At the PBEsol level, Ti3AlC2 (P63/mmc) shows an electronic density of states near the Fermi level (within about 0.4 eV) of 0.321 states/eV per atom.
At the r2SCAN level, IrO2 (P42/mnm) (-2% uniaxial strain along [110]) shows an average strain perpendicular to the loading direction of 0.342 %.
At the PBEsol level, CuHg4P3 (P-6m2) (at 1 gigapascals) shows a calculated E_gap of 0.00 eV.
According to MEAM (force field), Co4NiAl5 (P4/m) has a stiffness matrix element C11 of 267.1 GPa, a stiffness matrix element C12 of 94.26 GPa, a stiffness matrix element C13 of 122.7 GPa, a stiffness matrix element C33 of 233.5 GPa and a stiffness matrix element C44 of 136.8 GPa.
At the SevenNet-0 (machine-learned potential) level, Ru2PtAgAl2 (P4mm) (remark: doubtful: it relaxed to a cell whose proportions differ from the given one's by over 8%) shows a formation energy from the elements of -0.34 eV per atom.
According to PBEsol, Ta5MoC3N3 (Imm2) has an electronic density of states near the Fermi level (within about 0.4 eV) of 0.262 states/eV per atom.
According to PET-OMat-S (machine-learned potential), Ruddlesden-Popper strontium orthostannate (I4/mmm) (at 4 gigapascals) has an incompressibility of 130 GPa. Experiment gives Sr2SnO4 (I4/mmm) at ambient pressure a bulk modulus of 122 GPa (powder, synchrotron XRD in a diamond anvil cell).
According to PBE, Al3AsSb2 (Imm2) (-3% biaxial strain in the (001) plane) has a strain-induced change in total energy of 14.46 meV atom⁻¹ and an average of the two in-plane principal stresses (tension taken as positive) of -2.847 GPa.
At the HSE06@PBE level, ordered Na0.5K1.5S (Fd-3m) shows a calculated E_g^dir of 2.832 eV.
According to PBE, CdCO3 (R-3c) (on the lattice of MnCO3) has a mean NN distance of 1.468 Å and an average of the 6 shortest interatomic distances from the Cd site of 2.215 Å.
According to r²SCAN+rVV10, Ge2Ga2Te5 (P-3m1) (remark: doubtful: it includes the strain energy of another functional's geometry) has a formation energy from the elements of -0.13 eV per atom.
At the PBEsol level, Sr2HfTiO6 (P4/mmm) (-1% uniaxial strain along [100]) (remark: doubtful) shows a directionally averaged hole effective mass (harmonic mean) of 1.199 m_e.
According to PBE, TaRe (Cmmm) (remark: without LO-TO splitting) has an ω_max(Γ) of 200 cm^-1.
According to r2SCAN, Zr7P4O8 (P-1) (+1% strain applied along the [010] axis) has a volume per atom of 16.2 Å^3/atom.
At the PBE level, SrFePt (Imma) shows a magnetic moment per atom of 0.87 Bohr magnetons per atom.
According to PBEsol, InGaAlP3 (P3m1) ((11-20) in-plane biaxial strain of +0.75%) has a volume per atom of 22.1 Å^3/atom.
At the MACE-MPA-0 (machine-learned potential) level, Ba2ScTaO6 (Pmm2) (+3% strain applied along the [100] axis) shows a volume per atom of 14.8 Å^3/atom.
At the r²SCAN+SOC level, Ba3P (P6_3/mcm) (at 6 gigapascals) (remark: doubtful) shows an electronic density of states near the Fermi level (within about 0.2 eV) of 0.650 states/eV per atom.
According to HSE06, a sheet of TlBr has a calculated E_gap of 3.81 eV.
According to MS2, Ti3Co3Si2Ge (P-6) (+2% biaxial strain in the (0001) plane) has an electronic density of states near the Fermi level (within about 0.2 eV) of 0.533 states/eV per atom, a near-E_F spin polarization of -20.90 % and a maximum site-projected spin moment of 0.956 μ_B.
According to PBE, cadmium oxide (P4_2/mnm) has a volume per atom of 17.6 Å^3/atom. Experimentally, CdO (Fm-3m) has a volume of 12.95 Å³/atom (diffraction).
At the PBEsol level, anti-K2NiF4-type Ca4As2O shows a stiffness matrix element C33 of 116.7 GPa, a stiffness matrix element C44 of 38.40 GPa, a Poisson's ratio (Voigt–Reuss–Hill average) of 0.213, a speed of sound (longitudinal, polycrystalline) of 5.861 km s⁻¹, a S-wave velocity of the polycrystalline material of 3.539 km s⁻¹ and a Debye temperature Θ_D from the average sound velocity of 414.3 K.
At the PBEsol level, anhydrite (calcium sulfate) ((001) in-plane biaxial strain of -0.8%) shows a calculated E_gap of 6.11 eV.
According to GW (G₀W₀@PBE), rock-salt NaF (Fm-3m) (+1.5% biaxial strain in the (111) plane, other dimensions held) has a calculated E_gap of 10.41 eV. As measured, unstrained NaF (Fm-3m) has a band gap of 11.5 eV.